At the HSE06 level, Cs₁₈CrAs₁₄O₄I₁₀ (P1) shows a computed band gap of 1.11 eV.

At the r2SCAN+rVV10 level, Zr₆CO₈Se₂ (P3̄m1) shows a density of 6.08 g/cm³, an energy above competing phases of 104 meV/atom and a cohesive energy of 7.21 eV/atom.

At the PBEsol+DMFT at 600 K with a fixed double counting, paramagnetic level, YFe2SiC (Cmcm) (double counting: fixed, bands: pbesol, kelvin: 600) shows a paramagnet's gap by DMFT of 0.0 eV, a mass enhancement by DMFT of 1.50, an electronic heat capacity coefficient γ by DMFT, per formula unit of 17.9 mJ/(mol K²), a paramagnet's largest lasting local moment along one axis by DMFT of 0.39 μB and a largest instantaneous local moment along one axis by DMFT of 1.75 μB. Experimentally, YFe2SiC (Cmcm) has a band gap of 0 eV (a metal, no gap).

At the HSE06 level, NaYS₂ (R3̄m) shows a volume of 22.6 Å³/atom. Experimentally, it has a volume of 22.49 Å³/atom (302 K, diffraction).